Calculated properties

According to rev-vdW-DF2, SbBN2 (space group Pmmn) has a volume of 11.7 Å³ per atom.
According to MACE-MPA-0 (machine-learned potential), monoclinic ZrGeSiO6 (space group P2) has a volume of 18.7 Å³ per atom.
At the r2SCAN level, Cs2ZrBr3I3 (space group R3m) shows a volume of 42.0 Å³ per atom.
At the MACE-MPA-0 (machine-learned potential) level, hexagonal Sc2InGaSe6 (space group P-6m2) shows a volume of 26.2 Å³ per atom.
At the PBEsol level, Ba2ZrPbO6 (space group Fm-3m) shows a volume of 15.1 Å³ per atom.
At the r2SCAN+rVV10 level, rhombohedral GeSb2S4 (space group R-3m) (biaxially strained by -0.5% in the (0001) plane) shows a volume of 22.5 Å³ per atom.
According to PBE, epsilon1-Cu3Ge (space group Pmmn) has a volume of 12.9 Å³ per atom.
At the PBE level, orthorhombic W4Ag (space group Fmmm) (biaxially strained by -1.2% in the (001) plane) shows a volume of 16.2 Å³ per atom.
Measurements on InGaO3 (P63/mmc) find a volume of 11.42 Å³/atom (diffraction). At the r2SCAN level, rhombohedral InGaO3 (space group R-3) shows a volume of 11.2 Å³ per atom.
According to PBE, tetragonal Li2MnFeO4 (space group I-4m2) (uniaxial strain ε = -2% along [110]) has a volume of 8.9 Å³ per atom.
According to PBE, orthorhombic CsAuAgCl3 (space group Ama2) has a volume of 34.9 Å³ per atom.
According to EAM (force field), Fe2Co3Ni3 (space group P4mm) (+0.5% uniaxial strain along [001]) has a volume of 11.2 Å³ per atom.
In experiments on TaRu (Pm-3m), the volume is 16.19 Å³/atom (diffraction). According to PET-OMat-S (machine-learned potential), B2 TaRu (space group Pm-3m) has a volume of 15.9 Å³ per atom.
Experimentally, CO2 (Pa-3) has a volume of 14.82 Å³/atom (150 K, diffraction). At the SevenNet-l3i5 (machine-learned potential) level, hexagonal CO2 (space group P6222) shows a volume of 8.4 Å³ per atom.
Experiment gives SrTiO3 (Pm-3m) a volume of 11.91 Å³/atom (diffraction). According to PBE, tetragonal SrTiO3 (space group P4mm) has a volume of 12.3 Å³ per atom.
According to PBE+D3(BJ), Zn2PBr (space group R3m) has a volume of 23.3 Å³ per atom.